Simulation summary

In experiments on FeCo (phase not stated) at ambient pressure, the band gap is 0 eV (metallic, no gap). PBE predicts that FeCo (space group R3̄m) (at 7.5 GPa) has a theoretical band gap of 0.00 eV.
HSE06@PBE predicts that ordered Sn₀.₅Ge₀.₅O (space group P4/nmm) (-3% biaxial strain in the (001) plane) has a theoretical band gap of 0.78 eV.
HSE06 gives ordered Sc₀.₂₅In₀.₂₅Al₀.₅N (space group P2/m) (+2% biaxial strain in the (001) plane) a theoretical band gap of 2.95 eV.
WC predicts that Hf₇Sr (space group Pmm2) (+1.5% biaxial strain in the (001) plane) has a theoretical band gap of 0.00 eV.
PBE+D3(BJ) gives ordered Mg₀.₅Cd₀.₅SnSe₂ (space group Cmmm) (-1.6% uniaxial strain along [001]) a theoretical band gap of 0.00 eV.
When unstrained AlCo (Pm-3m) is measured, the band gap is 0 eV (metallic, no gap). PBEsol predicts that AlCo (space group R3̄m) (-2% biaxial strain in the (0001) plane) has a theoretical band gap of 0.00 eV.
PBE gives WC-type TaC a theoretical band gap of 0.00 eV.
PBE predicts that InSc₃YN₅ (space group R3m) has a theoretical band gap of 0.54 eV.
r2SCAN gives GaYP2 (space group P3m1) a theoretical band gap of 1.04 eV.
PBE gives C₅SiN₈ (space group I4̄) a theoretical band gap of 2.83 eV.
In experiments on unstrained AlLaO3 (perovskite), the band gap is 5.6 eV (d-state bandgap). r2SCAN+D3(BJ)-ATM+SOC gives cubic AlLaO3 (space group Pm-3m) (+1% uniaxial strain along [110]) a theoretical band gap of 3.92 eV.
r2SCAN predicts that WSeO₆ (space group P4mm) (on the lattice of WMoO6) has a theoretical band gap of 0.00 eV.
GW (G0W0@PBE) gives InMgSe₂I (space group P2/m) a theoretical band gap of 1.31 eV.
HSE06 gives ordered HgSe₀.₂₅Te₀.₇₅ (space group R3m) (+0.5% uniaxial strain along [0001]) a theoretical band gap of 0.00 eV.
PW91 predicts that LiHfTeSe (space group R3m) (at 8 GPa) has a theoretical band gap of 0.00 eV.
r2SCAN predicts that CuVO₄ (space group Imma) (+1% uniaxial strain along [001]) has a theoretical band gap of 0.37 eV.
Experiment gives AlGaO3 (alloy, R-3c) a band gap of 6.45 eV (film, XPS energy-loss onset). HSE06@PBE gives AlGaO₃ (space group Cm) a theoretical band gap of 4.97 eV.
r2SCAN+rVV10+SOC gives HgPbS₂ (space group R3̄m) (on the lattice of CdHgS2) a theoretical band gap of 0.00 eV.
Experimentally, unstrained Li3N (P6/mmm) has a band gap of 2.2 eV (300 K). HSE06@PBE predicts that α-Li₃N (-0.5% biaxial strain in the (0001) plane) has a theoretical band gap of 2.10 eV.
optB88-vdW predicts that tetragonal TiPbO₃ (space group P4mm) (-1.6% uniaxial strain along [110]) has a theoretical band gap of 1.68 eV.
In experiments on Ga0.2In0.8Sb (alloy, F-43m), the band gap is 0.23 eV (polycrystal, 300 K, electrical and optical). r2SCAN gives In4GaSb5 (space group Imm2) (remark: doubtful: the gap is so narrow that the bands may be crossed or inverted) a theoretical band gap of 0.11 eV.
HSE06@PBE gives H4NF (space group P63mc) (+4.5% shear strain between [1-100] and [0001]) a theoretical band gap of 7.96 eV.
Experimentally, TaBiBa2O6 (R-3) has a band gap of 3.2 eV (film, 40 nm, optical absorption). HSE06@PBE predicts that rhombohedral TaBiBa₂O₆ has a theoretical band gap of 3.77 eV.
HSE06 gives ordered Sn₀.₃₇₅Si₀.₁₂₅Ge₀.₅ (space group P3m1) (remark: doubtful: the step to a band edge, which was taken from another method's bands, may not hold here) a theoretical band gap of 0.33 eV.